PBEsol predicts that ScInO₃ (space group R32) (+1% biaxial strain parallel to (0001)) has a V/N of 12.2 Å3/atom. Measurements on unstrained BaTiO3 (P4mm) find a volume of 12.85 Å³/atom (diffraction). rigid-ion Morse (force field) predicts that tetragonal perovskite BaTiO₃ (-1.5% biaxial strain parallel to (100)) (remark: doubtful) has a V/N of 12.7 Å3/atom. PET-OMat-S (machine-learned potential) gives TaNb₂VO₁₀ (space group Amm2) (+1% biaxial strain parallel to (100)) a V/N of 17.4 Å3/atom. MACE-MPA-0 (machine-learned potential) gives ordered Si₀.₅Ge₀.₅ (space group Imm2) a V/N of 21.7 Å3/atom. rev-vdW-DF2 predicts that TaWSe4 (space group P-6m2) (+1.5% biaxial strain in the (0001) plane) has a V/N of 21.9 Å3/atom. r2SCAN gives Ba₁₀InAl₁₀Sb (space group Pmm2) a V/N of 32.6 Å3/atom. SevenNet-l3i5 (machine-learned potential) predicts that Al4SeS3 (space group Pm) (remark: doubtful: it relaxed to a cell whose proportions differ from the given one's by over 8%) has a V/N of 24.2 Å3/atom. rSCAN predicts that CoSi (space group Fm-3m) has a V/N of 12.5 Å3/atom. r2SCAN predicts that GaAl4P5 (space group Imm2) (+0.5% uniaxial strain along [010]) has a V/N of 20.6 Å3/atom. PW91 gives wurtzite GaSb (space group P6₃mc) a V/N of 29.9 Å3/atom. PBEsol gives ordered AlAs₀.₅Sb₀.₅ (space group P3m1) (-1% biaxial strain parallel to (0001)) a V/N of 25.6 Å3/atom. GFN1-xTB (tight binding) predicts that ordered W₀.₅Mo₀.₅S₀.₂₅Se₁.₇₅ (space group Pm) (+4.5% biaxial strain parallel to (001)) has a V/N of 20.6 Å3/atom. LDA predicts that Ga₂AlN₃ (space group P3m1) has a V/N of 10.9 Å3/atom. r2SCAN predicts that LaAgO₃ (space group Pm-3m) (at a pressure of 5 GPa) has a V/N of 13.0 Å3/atom. MACE-MPA-0 (machine-learned potential) gives Fe₂PtNi₉ (space group P4/mmm) (+3% biaxial strain parallel to (001)) a V/N of 11.8 Å3/atom. r2SCAN gives TaNb₂C₃ (space group Immm) (-2% biaxial strain parallel to (001)) a V/N of 10.9 Å3/atom. PBE+D3(BJ) gives ordered GaTe₀.₅Se₀.₅ (space group P-6m2) (-1% strain applied along the [11-20] axis) a V/N of 27.1 Å3/atom. rigid-ion Morse (force field) gives ZrSnO₄ (space group Cmmm) (-2% biaxial strain parallel to (010)) a V/N of 12.0 Å3/atom. MACE-MPA-0+D3(BJ) (machine-learned potential) gives RbKMg2F6 (space group Fm-3m) a V/N of 13.3 Å3/atom. MACE-MPA-0 (machine-learned potential) predicts that FeNi2 (space group Fmmm) has a V/N of 11.3 Å3/atom. PBE gives ZrWNi (space group Imma) (opposite spins on successive (001) layers) a V/N of 16.5 Å3/atom. PET-OMAD-S (machine-learned potential) gives Zn₃CTe (space group Pmmm) (at a pressure of 4 GPa) a V/N of 16.3 Å3/atom. r2SCAN gives Ta₅VN₃ (space group Cm) a V/N of 12.9 Å3/atom. MACE-MPA-0 (machine-learned potential) predicts that Ir₂Co₅Ni (space group C2/m) (+1.6% strain applied along the [100] axis) has a V/N of 12.2 Å3/atom.